Cu2Ag3Cl5 (C2/m, #12), (010) in-plane biaxial strain of -2%; DFT (PBEsol); volume 21 Å3/atom
SnBiSbS4 (R3m); rVV10 (remark: without LO-TO splitting); top zone-centre optical mode 250 cm^-1
Ga2TeSe (R3m, #160), ε_[1-100] = +0.75%, uniaxial; PBE0@PBE (remark: doubtful: the step to a band edge, which was taken from another method's bands, may not hold here); theoretical band gap 1.0 eV [experimental value: GaTe0.5Se0.5 (alloy, monoclinic, C2/m): band gap 1.8 eV (nanostructure, photoluminescence)]
GaAl2N3 (P3m1); MACE-MPA-0+D3(BJ) (machine-learned potential); volume 11 Å3/atom
Ba2TiSnO6 (P4/mmm); MACE-MPA-0 (machine-learned potential); enthalpy of formation -2.8 eV/atom
Al2Se3 (R3, #146); PBEsol+D3(BJ); effective mass of electrons 0.18 m_e
wurtzite InP (P63mc, #186), ε_[0001] = +4.5%, uniaxial; PBE0; theoretical smallest valence-to-conduction band gap at the same k-point 1.556 eV [experimental value: InP (P63mc): band gap 1.42 eV (nanostructure, 300 K, photoluminescence)]
MoWSe3Te, atomically thin sheet, in-plane uniaxial ε = +0.75%, ⊥ shortest lattice translation; DFT (PBE); lateral strain ε_lat (in-plane) -0.145 %
TaC (P-62m, #189), in the unit cell of TaN; DFT (PBEsol); DOS within ~0.2 eV of EF 0.665 states/eV per atom
Bi2Ga2CaBa (P2/m, #10), ε_[100] = +1.2%, uniaxial; DFT (PBEsol); DOS within ~0.2 eV of EF 0.363 states/eV per atom; E(ε) − E(0) 0.458 meV per atom; uniaxial stress σ (positive in tension) 0.445 GPa
BaSi2 (P6/mmm, #191); DFT-LDA; DOS within ~0.2 eV of EF 0.631 states/eV per atom; Fermi-surface average of vF 5.460 10⁵ m/s
GaIn3P3As (R3m, #160), (0001) in-plane biaxial strain of -1%; LAK; theoretical smallest valence-to-conduction band gap at the same k-point 0.957 eV
AlTi (P-6m2, #187), at p = 8 GPa; RPBE; DOS within ~0.2 eV of EF 1.219 states/eV per atom; Fermi-surface average of vF 2.991 10⁵ m/s
Ge2Si (C2/m, #12); PET-OMAD-S (machine-learned potential); enthalpy of formation 0.0 eV/atom
LaYV2O6 (P-3m1), spins alternating (0001) planes; DFT (PBEsol) (remark: doubtful); DOS within ~0.2 eV of EF 0.406 states/eV per atom
In2GaPAs2 (Immm); DFT (PBEsol); theoretical band gap 0.0 eV